Simulation summary

Compound, Space group, System, Theory, Remark, Result, experiment
PdAu2Sn6, -, "(100) thin film, thickness t ≈ 10 Å (ordered-cell indices), In substitution at the outermost Sn sites", HSE06, -, calculated electronic band gap 0.00 eV, -
tetragonal SnPtO4, "I41md, no. 109", -, HSE06, -, calculated maximum bandgap in the neighbourhood of the Fermi energy 2.675 eV; calculated ε(lowest unoccupied) − ε(highest occupied) 2.675 eV, -
orthorhombic Hf2TiNi4Ge4, "Immm, no. 71", "neutral nickel antisite on the germanium site (9-fold site), calculated in a cell of 33 atoms", HSE06, -, density of states within about 0.4 eV of the Fermi energy 0.325 states/eV per atom, -
Cu4LaSb3O4S2Se2, I4mm, -, HSE06, -, calculated electronic band gap 1.01 eV, -
monoclinic Sn3Ge5Si4, "Pm, no. 6", -, LDA, -, formation energy 0.08 eV per atom, -
Ca2ZnTeO6, R3, "Sb substituting for Ca (site 1 of 2), 1 in 6", HSE06, -, calculated maximum bandgap in the neighbourhood of the Fermi energy 1.580 eV; calculated ε(lowest unoccupied) − ε(highest occupied) 0.000 eV, -
monoclinic ordered W0.5Mo0.5S0.5Se1.5, "P21/m, no. 11", -, HISS, -, calculated minimum direct band gap 1.901 eV; hole effective mass (harmonic mean over directions) 0.778 m_0, -
Ba2MgAu, -, "(110) film, about 8 Å thick (on the ordered crystal's own axes), with Cu for the outermost Au", HSE03, -, density of states within about 0.2 eV of the Fermi energy 1.032 states/eV per atom, -
tetragonal ordered Mg2.5Zn0.5Ga2(110) surface, "P4/mmm, no. 123", 9.3 Å slab, r²SCAN, "doubtful: the cells may differ in a second way, such as a distortion that only some of them made, so their differences needn't come from the stated change", specific surface energy 0.68 J/m2, -
orthorhombic ordered GaTe0.5Se0.5, "Pnma, no. 62", "two-dimensional (2D) nanosheet, layer number N = 1", PET-OMat-S+D3(BJ) (machine-learned potential), -, formation energy -0.36 eV per atom, -
tetragonal Pd4Au4Ag(100) surface, "I4/mmm, no. 139", 16.9 Å slab, PET-MAD-S 1.6 (machine-learned potential), -, specific surface energy 1.44 J/m2, -
tetragonal HfCu2, "I4/mmm, no. 139", "substitutional niobium impurity at the hafnium site, substitution level 1/9", SG4, -, density of states within about 0.4 eV of the Fermi energy 0.469 states/eV per atom, -
trigonal InBi4Te7, "P-3m1, no. 164", "substitutional tungsten impurity at the bismuth site (site 1 of 2), dopant: W, 8.33%", HSE06+D3(BJ), -, density of states within about 0.4 eV of the Fermi energy 0.164 states/eV per atom, -
tetragonal Ti4Pd5Zn, "P4/mmm, no. 123", -, r²SCAN, -, density of states within about 0.4 eV of the Fermi energy 0.986 states/eV per atom, -
monoclinic BaMoO4(001) surface, "P21/m, no. 11", 7.5 Å slab, HSE06, -, electron affinity (EA) 0.98 eV, -
monoclinic CsVP2S7, "C2, no. 5", "neutral vacancy on the sulfur sublattice (site 4 of 4), calculated in a cell of 33 atoms", HSE06, -, maximum host-atom displacement Δr_max 0.420 angstrom, -
Fe4Zn3, -, "(001) thin film, approx. thickness: 10 Å, orientation: {100} (parent cubic basis), substitution: In for outermost Zn", PBEsol, -, electron work function 4.10 eV, -
tetragonal Nb2IrPd(110) surface, "P4/mmm, no. 123", 7.9 Å slab, rev-vdW-DF2, -, density of states within about 0.2 eV of the Fermi energy 0.912 states/eV per atom, -
tetragonal ZrCuSiP, "P4/nmm, no. 129", "neutral phosphorus antisite on the silicon site, pure-element reservoirs, 32-atom supercell", PBEsol, -, energy of formation -0.29 eV, -
CdPo, F-43m, -, r²SCAN, -, cell parameter a 6.753 angstrom; volumetric mass density 6.933 g/cm^3; mean NN distance 2.924 angstrom; separation of the closest pair of atoms 2.924 angstrom, "a = 6.665 Å, density 7.2 g/cm³ (sphalerite)"
monoclinic In6P5As, "C2, no. 5", "neutral vacancy on the indium sublattice (site 2 of 3), calculated in a cell of 36 atoms", r²SCAN, -, average outward displacement of the defect's nearest neighbors -0.267 angstrom; maximum host-atom displacement Δr_max 0.432 angstrom, -
cubic MoZn3, "Pm-3m, no. 221", -, r2SCAN+SOC, -, density of states within about 0.4 eV of the Fermi energy 0.232 states/eV per atom, -
tetragonal LaAl2Si2, "I4/mmm, no. 139", "neutral vacancy on the lanthanum sublattice, calculated in a cell of 45 atoms", r2SCAN+SOC, -, density of states within about 0.4 eV of the Fermi energy 0.390 states/eV per atom, -
orthorhombic BaAg2HfSe4, "I222, no. 23", -, r²SCAN, -, atomic volume 28.4 Å³/atom, -
monoclinic Nb2Mo4IrAl, "Pm, no. 6", "neutral vacancy on the aluminum sublattice, pure-element reservoirs, 32-atom supercell", HSE06, doubtful: it includes the strain energy of another functional's geometry, energy of formation 4.22 eV, -
tetragonal Ni5AlSe2, "I4/mmm, no. 139", "two-dimensional (2D) nanosheet, thickness of 2 layers", PBEsol+DMFT, -, long-time d-shell moment in the paramagnet (maximum over sites) 0.081 μ_B; largest instantaneous d-shell magnetic moment 1.023 μ_B; ratio of the quasiparticle effective mass to the band mass 1.395, -
ScMn3Ni8, P3m1, "Co substituting for Ni (site 1 of 4), 1 in 24", optPBE-vdW, doubtful: it includes the strain energy of another functional's geometry, substitution energy E_sub 0.09 eV, -
rhombohedral MgSe2, "R-3m, no. 166", "neutral magnesium antisite on the selenium site, 24-atom simulation cell, Se-rich chemical potentials", PBEsol, -, energy of formation 3.36 eV, -
ZrSnS4, P21, "(100) surface, 18.7 Å film", PBEsol, -, calculated minimum direct band gap 0.614 eV, -
orthorhombic Ru2AgCu3(010) surface, "Amm2, no. 38", 5.0 Å slab, HSE06, -, electron work function 4.53 eV, -
monoclinic ordered Ba2AuAs0.5P0.5, "P2/m, no. 10", -, HSE06, -, calculated maximum bandgap in the neighbourhood of the Fermi energy 1.193 eV; calculated ε(lowest unoccupied) − ε(highest occupied) 1.193 eV, -
hexagonal Sc3RhAl3Sn2(10-10) surface, "P-62m, no. 189", 18.0 Å slab, optB86b-vdW, doubtful: it includes the strain energy of another functional's geometry, specific surface energy 1.25 J/m2, -